{"compound": "GaNi4Zr2Sb", "space_group": "P-3m1, No. 164", "method": "MACE-MPA-0 (machine-learned potential)", "elastic stiffness constant C44 [GPa]": 73.26, "Poisson's ratio (Voigt–Reuss–Hill average)": 0.300, "longitudinal sound velocity vl (polycrystalline) [km s⁻¹]": 5.537, "aggregate shear-wave velocity VS [km s⁻¹]": 2.962, "elastic-constant Debye temperature TD [K]": 396.1}
{"compound": "Ga3PdSc4", "space_group": "P4/mmm, No. 123", "method": "PET-OMat-S (machine-learned potential)", "elastic stiffness constant C44 [GPa]": 59.55, "Poisson's ratio (Voigt–Reuss–Hill average)": 0.322, "longitudinal sound velocity vl (polycrystalline) [km s⁻¹]": 4.835, "aggregate shear-wave velocity VS [km s⁻¹]": 2.477, "elastic-constant Debye temperature TD [K]": 310.7}
{"compound": "GaCuHf4", "space_group": "P4/mcc, No. 124", "method": "PET-OMat-S (machine-learned potential)", "elastic stiffness constant C44 [GPa]": 49.21, "Poisson's ratio (Voigt–Reuss–Hill average)": 0.380, "longitudinal sound velocity vl (polycrystalline) [km s⁻¹]": 3.502, "aggregate shear-wave velocity VS [km s⁻¹]": 1.541, "elastic-constant Debye temperature TD [K]": 193.2}
{"compound": "AlCu6Co", "space_group": "R-3m, No. 166", "method": "DFT (PBEsol)", "elastic stiffness constant C44 [GPa]": 34.73, "largest atomic spin magnetic moment [μB]": 1.391}
{"compound": "Pb4Sr4S4Te3Se", "space_group": "R3m, No. 160", "method": "MACE-MPA-0 (machine-learned potential)", "elastic stiffness constant C44 [GPa]": 28.12, "ω_max(Γ) of the simulation cell [cm^-1]": 185.4, "E_mix (ref. SrPbSSe and SrPbSTe, both R3m) [meV atom⁻¹]": 8.877, "Poisson's ratio (Voigt–Reuss–Hill average)": 0.254, "longitudinal sound velocity vl (polycrystalline) [km s⁻¹]": 3.368, "aggregate shear-wave velocity VS [km s⁻¹]": 1.933}
{"compound": "MnMoNbTa", "space_group": "P4mm, No. 99", "method": "PET-OMat-S (machine-learned potential)", "elastic stiffness constant C44 [GPa]": 53.48, "Poisson's ratio (Voigt–Reuss–Hill average)": 0.349, "longitudinal sound velocity vl (polycrystalline) [km s⁻¹]": 5.297, "aggregate shear-wave velocity VS [km s⁻¹]": 2.552, "elastic-constant Debye temperature TD [K]": 340.9}
{"compound": "PtNb2", "space_group": "P4/nmm, No. 129", "method": "MACE-MPA-0 (machine-learned potential)", "elastic stiffness constant C44 [GPa]": 67.67, "Poisson's ratio (Voigt–Reuss–Hill average)": 0.341, "longitudinal sound velocity vl (polycrystalline) [km s⁻¹]": 4.967, "aggregate shear-wave velocity VS [km s⁻¹]": 2.438, "elastic-constant Debye temperature TD [K]": 315.5}
{"compound": "Mg2MnI6", "space_group": "P-31m", "method": "rVV10", "elastic stiffness constant C44 [GPa]": 6.36, "largest atomic spin magnetic moment [μB]": 4.514, "Poisson's ratio (Voigt–Reuss–Hill average)": 0.282}
{"compound": "NbTaC2", "space_group": "P4/nmm, No. 129", "method": "MACE-MPA-0 (machine-learned potential)", "elastic stiffness constant C44 [GPa]": 162.4, "Poisson's ratio (Voigt–Reuss–Hill average)": 0.266, "longitudinal sound velocity vl (polycrystalline) [km s⁻¹]": 7.519, "aggregate shear-wave velocity VS [km s⁻¹]": 4.246, "elastic-constant Debye temperature TD [K]": 626.3}
{"compound": "tetragonal GeS2", "space_group": "I-42d", "measured": "GeS2 (amorphous): Debye temperature = 170 K (low-temperature limit)", "method": "r2SCAN meta-GGA", "elastic stiffness constant C44 [GPa]": 28.73, "Poisson's ratio (Voigt–Reuss–Hill average)": 0.224, "longitudinal sound velocity vl (polycrystalline) [km s⁻¹]": 3.842, "aggregate shear-wave velocity VS [km s⁻¹]": 2.292, "elastic-constant Debye temperature TD [K]": 261.5}
{"compound": "Mg4FeRh5", "space_group": "P4/mmm", "method": "MACE-MPA-0 (machine-learned potential)", "elastic stiffness constant C44 [GPa]": 75.24, "Poisson's ratio (Voigt–Reuss–Hill average)": 0.282, "longitudinal sound velocity vl (polycrystalline) [km s⁻¹]": 5.314, "aggregate shear-wave velocity VS [km s⁻¹]": 2.928, "elastic-constant Debye temperature TD [K]": 393.8}
{"compound": "IrAl6Si2", "space_group": "P-62m", "method": "PET-OMat-S (machine-learned potential)", "elastic stiffness constant C44 [GPa]": 20.23, "Poisson's ratio (Voigt–Reuss–Hill average)": 0.376, "longitudinal sound velocity vl (polycrystalline) [km s⁻¹]": 5.272, "aggregate shear-wave velocity VS [km s⁻¹]": 2.347, "elastic-constant Debye temperature TD [K]": 311.6}
{"compound": "InCuSe2", "space_group": "I-42m, No. 121", "measured": "InCuSe2 (I-42d): Poisson's ratio = 0.35 (polycrystal, 295 K, from pulse-echo speeds of sound)", "method": "PET-MAD-S 1.6 (machine-learned potential)", "elastic stiffness constant C44 [GPa]": 5.22, "Poisson's ratio (Voigt–Reuss–Hill average)": 0.316}
{"compound": "Cd2SPo", "space_group": "I-42d", "method": "WC", "elastic stiffness constant C44 [GPa]": 18.77, "Poisson's ratio (Voigt–Reuss–Hill average)": 0.380, "longitudinal sound velocity vl (polycrystalline) [km s⁻¹]": 3.201, "aggregate shear-wave velocity VS [km s⁻¹]": 1.409, "elastic-constant Debye temperature TD [K]": 151.4}
{"compound": "Pd4IrMg5", "space_group": "P4/mmm, No. 123", "method": "PET-OMAD-S (machine-learned potential)", "elastic stiffness constant C44 [GPa]": 67.56, "Poisson's ratio (Voigt–Reuss–Hill average)": 0.356}
{"compound": "AlRhRuNb", "space_group": "P4mm, No. 99", "method": "PET-OMat-S (machine-learned potential)", "elastic stiffness constant C44 [GPa]": 89.92, "Poisson's ratio (Voigt–Reuss–Hill average)": 0.343, "longitudinal sound velocity vl (polycrystalline) [km s⁻¹]": 5.781, "aggregate shear-wave velocity VS [km s⁻¹]": 2.829, "elastic-constant Debye temperature TD [K]": 384.6}
{"compound": "CsTlO2", "space_group": "C2/m", "method": "r2SCAN meta-GGA", "elastic stiffness constant C44 [GPa]": 24.47, "Poisson's ratio (Voigt–Reuss–Hill average)": 0.370, "longitudinal sound velocity vl (polycrystalline) [km s⁻¹]": 3.642, "aggregate shear-wave velocity VS [km s⁻¹]": 1.656, "elastic-constant Debye temperature TD [K]": 210.5}
{"compound": "Sn4GeTe5", "space_group": "R-3m", "measured": "Sn0.8Ge0.2Te (alloy, NaCl type, Fm-3m): Debye temperature = 130 K (powder, effective value for Sn atoms, cubic phase, p-type, Mössbauer recoilless fraction)", "method": "DFT (PBEsol)", "elastic stiffness constant C44 [GPa]": 54.08, "Poisson's ratio (Voigt–Reuss–Hill average)": 0.222, "longitudinal sound velocity vl (polycrystalline) [km s⁻¹]": 3.767, "aggregate shear-wave velocity VS [km s⁻¹]": 2.252, "elastic-constant Debye temperature TD [K]": 238.8}
{"compound": "BaLi2O2", "space_group": "P-3m1, No. 164", "method": "DFT (PBEsol)", "elastic stiffness constant C44 [GPa]": 42.59, "Poisson's ratio (Voigt–Reuss–Hill average)": 0.333, "longitudinal sound velocity vl (polycrystalline) [km s⁻¹]": 4.822, "aggregate shear-wave velocity VS [km s⁻¹]": 2.415, "elastic-constant Debye temperature TD [K]": 338.6}
{"compound": "Co3Mn", "space_group": "P-6m2, No. 187", "method": "MEAM (force field)", "elastic stiffness constant C44 [GPa]": 58.75, "Poisson's ratio (Voigt–Reuss–Hill average)": 0.329, "longitudinal sound velocity vl (polycrystalline) [km s⁻¹]": 5.718, "aggregate shear-wave velocity VS [km s⁻¹]": 2.888, "elastic-constant Debye temperature TD [K]": 430.1}
{"compound": "NbZr2HfN4", "space_group": "R3m, No. 160", "method": "MACE-MPA-0 (machine-learned potential)", "elastic stiffness constant C44 [GPa]": 148.4, "Poisson's ratio (Voigt–Reuss–Hill average)": 0.312, "longitudinal sound velocity vl (polycrystalline) [km s⁻¹]": 6.871, "aggregate shear-wave velocity VS [km s⁻¹]": 3.592, "elastic-constant Debye temperature TD [K]": 525.6}
{"compound": "Nb4TaHfN6", "space_group": "P-6m2, No. 187", "method": "PET-OMat-S (machine-learned potential)", "elastic stiffness constant C44 [GPa]": 156.8, "Poisson's ratio (Voigt–Reuss–Hill average)": 0.278}
{"compound": "PdHfSi", "space_group": "P-62m, No. 189", "method": "PET-OMat-S (machine-learned potential)", "elastic stiffness constant C44 [GPa]": 96.27, "Poisson's ratio (Voigt–Reuss–Hill average)": 0.305, "longitudinal sound velocity vl (polycrystalline) [km s⁻¹]": 4.919, "aggregate shear-wave velocity VS [km s⁻¹]": 2.604, "elastic-constant Debye temperature TD [K]": 341.3}
{"compound": "Y3CuZn2", "space_group": "P4/mmm", "method": "PET-OMAD-S (machine-learned potential)", "elastic stiffness constant C44 [GPa]": 40.05, "Poisson's ratio (Voigt–Reuss–Hill average)": 0.289, "longitudinal sound velocity vl (polycrystalline) [km s⁻¹]": 4.180, "aggregate shear-wave velocity VS [km s⁻¹]": 2.277, "elastic-constant Debye temperature TD [K]": 272.9}